{"compound": "Rb2CaBr4 (rubidium calcium bromide)", "space_group": "C2/m", "method": "WC", "computed largest energy gap near the Fermi level [eV]": 4.180, "computed electronic gap between occupied and empty levels [eV]": 4.180}
{"compound": "Ba3Mg2Cu2Sb4 (barium magnesium copper antimonide)", "space_group": "P-3m1", "system": "substitutional Bi on the Sb site (Bi_Sb) (4-fold site), 1-in-16 replacement", "method": "HSE06", "computed largest energy gap near the Fermi level [eV]": 0.746, "computed electronic gap between occupied and empty levels [eV]": 0.746}
{"compound": "silver aluminium oxide (AgAlO2)", "space_group": "Pna2_1", "system": "substitutional Cu on the Ag site (Cu_Ag), 1-in-8 replacement", "method": "r2SCAN+D3(BJ)-ATM", "remark": "doubtful", "computed largest energy gap near the Fermi level [eV]": 0.536, "observed": "undoped AgAlO2 (Pna21): band gap 2.8 eV (powder)"}
{"compound": "Sc4In3N7 (scandium indium nitride)", "space_group": "R3", "method": "DD-RSH-CAM+SOC", "computed largest energy gap near the Fermi level [eV]": 3.299, "computed electronic gap between occupied and empty levels [eV]": 3.299}
{"compound": "LaHCl2", "space_group": "R3m", "system": "neutral Cl vacancy defect (Vac_Cl) (site 1 of 2), supercell size: 28 atoms", "method": "HSE06+D3(BJ)", "computed largest energy gap near the Fermi level [eV]": 3.679, "computed electronic gap between occupied and empty levels [eV]": 1.344, "total spin moment per cell [Bohr magnetons]": 1, "max. atomic spin moment ms [Bohr magnetons]": 0.053}
{"compound": "CdZn3Te4", "space_group": "Pmm2", "system": "neutral Zn vacancy (site 1 of 2), 32-atom cell", "method": "WC", "computed largest energy gap near the Fermi level [eV]": 1.069, "computed electronic gap between occupied and empty levels [eV]": 0.000}
{"compound": "CsScCdBr6 (cesium scandium cadmium bromide)", "space_group": "P312", "system": "substitutional Se on the Br site (Se_Br), 1-in-18 replacement", "method": "LDA", "computed largest energy gap near the Fermi level [eV]": 1.889, "computed electronic gap between occupied and empty levels [eV]": 0.303}
{"compound": "ordered MgHf0.5Ti0.5N2", "space_group": "P2/m", "system": "substitutional Nb on the Hf site (Nb_Hf), 1-in-4 replacement", "method": "vdW-DF-C09", "computed largest energy gap near the Fermi level [eV]": 0.494, "computed electronic gap between occupied and empty levels [eV]": 0.000}
{"compound": "rubidium calcium trichloride (RbCaCl3)", "space_group": "R3c", "system": "neutral Cl vacancy defect (Vac_Cl), supercell size: 30 atoms", "method": "PBEsol", "computed largest energy gap near the Fermi level [eV]": 3.784, "computed electronic gap between occupied and empty levels [eV]": 0.402}
{"compound": "NaBi2TaO6", "space_group": "R3", "system": "neutral O vacancy (2-fold site), 40-atom cell", "method": "HSE06", "computed largest energy gap near the Fermi level [eV]": 2.023, "computed electronic gap between occupied and empty levels [eV]": 2.023}
{"compound": "Li2ZnGeO4", "space_group": "Pmn21", "system": "neutral Ge vacancy, 32-atom cell", "method": "r2SCAN+D3(BJ)", "computed largest energy gap near the Fermi level [eV]": 2.170, "computed electronic gap between occupied and empty levels [eV]": 1.002}
{"compound": "K2ZnSi2O6", "space_group": "C2221", "method": "RS-DDH", "computed largest energy gap near the Fermi level [eV]": 7.850, "computed electronic gap between occupied and empty levels [eV]": 7.850}
{"compound": "Pb6SnSe4Te3", "space_group": "Cm", "system": "neutral antisite Te on the Se sublattice (Te_Se) (site 2 of 4), supercell size: 42 atoms", "method": "HSE06", "computed largest energy gap near the Fermi level [eV]": 0.624, "computed electronic gap between occupied and empty levels [eV]": 0.624}
{"compound": "SrH2O2", "space_group": "Pnma", "method": "GW (G0W0@r2SCAN)", "computed largest energy gap near the Fermi level [eV]": 6.740, "computed electronic gap between occupied and empty levels [eV]": 6.740}
{"compound": "Lu2ScAlO6 (lutetium scandium aluminum oxide)", "space_group": "R3", "system": "substitutional Pb on the Sc site (Pb_Sc), 1-in-4 replacement", "method": "RS-DDH", "computed largest energy gap near the Fermi level [eV]": 2.309, "computed electronic gap between occupied and empty levels [eV]": 1.858, "total spin moment per cell [Bohr magnetons]": 1, "max. atomic spin moment ms [Bohr magnetons]": 0.201}
{"compound": "CaScCuSe3 (calcium scandium copper selenide)", "space_group": "P2_1/m", "method": "r²SCAN", "computed largest energy gap near the Fermi level [eV]": 0.581, "computed electronic gap between occupied and empty levels [eV]": 0.581}
{"compound": "Cs2InF5 (cesium indium fluoride)", "space_group": "P4/mmm", "system": "substitutional Rb on the Cs site (Rb_Cs), 1-in-8 replacement", "method": "HSE06", "computed largest energy gap near the Fermi level [eV]": 7.028, "computed electronic gap between occupied and empty levels [eV]": 7.028}
{"compound": "Mg3GaAlN4 (magnesium gallium aluminum nitride)", "space_group": "Cc", "system": "neutral antisite Ga on the Al sublattice (Ga_Al), supercell size: 36 atoms", "method": "GW (G0W0@r2SCAN)", "computed largest energy gap near the Fermi level [eV]": 3.471, "computed electronic gap between occupied and empty levels [eV]": 3.471}
{"compound": "silver bismuth tungstate (AgBiW2O8)", "space_group": "I-4", "system": "neutral interstitial Li atom (Li_i), supercell size: 24 atoms", "method": "HSE06", "computed largest energy gap near the Fermi level [eV]": 3.460, "computed electronic gap between occupied and empty levels [eV]": 0.000}
{"compound": "ordered Hf0.5Ti0.5GeO4", "space_group": "Cm", "method": "RS-DDH", "computed largest energy gap near the Fermi level [eV]": 5.217, "computed electronic gap between occupied and empty levels [eV]": 5.217}
{"compound": "ordered Sn0.25Ge0.25Si0.5O2", "space_group": "P-4", "system": "neutral Sn vacancy defect (Vac_Sn), supercell size: 48 atoms", "method": "DD-r2SCANH", "computed largest energy gap near the Fermi level [eV]": 6.930, "computed electronic gap between occupied and empty levels [eV]": 6.930}
{"compound": "ordered In0.8Al0.2P0.6As0.4", "space_group": "Cm", "system": "substitutional Se on the As site (Se_As), 1-in-6 replacement", "method": "HSE06", "computed largest energy gap near the Fermi level [eV]": 1.087, "computed electronic gap between occupied and empty levels [eV]": 0.000}
{"compound": "Ga2Al5N7", "space_group": "Imm2", "method": "HSE06", "computed largest energy gap near the Fermi level [eV]": 4.353, "computed electronic gap between occupied and empty levels [eV]": 4.353}
{"compound": "Pb4Sn3S6Se", "space_group": "Cm", "system": "neutral Pb vacancy (site 4 of 4), 42-atom cell", "method": "rev-vdW-DF2", "computed largest energy gap near the Fermi level [eV]": 0.362, "computed electronic gap between occupied and empty levels [eV]": 0.000}
{"compound": "ordered In0.25Al0.75P", "space_group": "Pm", "system": "substitutional B on the Al site (B_Al) (site 2 of 3), 1-in-12 replacement", "method": "HSE06", "computed largest energy gap near the Fermi level [eV]": 2.108, "computed electronic gap between occupied and empty levels [eV]": 2.108}
{"compound": "Sr3Sc2O6", "space_group": "I4/mmm", "method": "DD-r2SCANH", "computed largest energy gap near the Fermi level [eV]": 4.938, "computed electronic gap between occupied and empty levels [eV]": 4.938}
{"compound": "Zn7S6Se", "space_group": "Cm", "system": "neutral S vacancy (site 5 of 6), 28-atom cell", "method": "HSE06", "computed largest energy gap near the Fermi level [eV]": 2.860, "computed electronic gap between occupied and empty levels [eV]": 2.860}
{"compound": "ordered Hf0.4Zr0.4Ti0.2S2", "space_group": "Cm", "system": "neutral antisite Hf on the Zr sublattice (Hf_Zr) (site 2 of 2), supercell size: 30 atoms", "method": "r2SCAN+D3(BJ)", "computed largest energy gap near the Fermi level [eV]": 0.792, "computed electronic gap between occupied and empty levels [eV]": 0.792}
{"compound": "cobaltic chloride (CoCl3)", "system": "atomically thin sheet", "method": "vdW-DF-cx", "computed largest energy gap near the Fermi level [eV]": 1.106, "computed electronic gap between occupied and empty levels [eV]": 1.106}
{"compound": "Cu2HgSiSe2Te2", "space_group": "C2", "method": "HSE06", "computed largest energy gap near the Fermi level [eV]": 0.864, "computed electronic gap between occupied and empty levels [eV]": 0.864}
{"compound": "In2AlF5 (indium aluminum fluoride)", "space_group": "C2/c", "method": "PBE0", "computed largest energy gap near the Fermi level [eV]": 3.636, "computed electronic gap between occupied and empty levels [eV]": 3.636}
{"compound": "zinc metavanadate (ZnV2O6)", "space_group": "C2", "system": "substitutional Pd on the Zn site (Pd_Zn), 1-in-4 replacement", "method": "HSE06", "remark": "doubtful: this method may have relaxed the cell to another structure than the given one", "computed largest energy gap near the Fermi level [eV]": 2.585, "computed electronic gap between occupied and empty levels [eV]": 2.585, "observed": "undoped ZnV2O6 (C2/m): band gap 2.09 eV (powder, diffuse reflectance)"}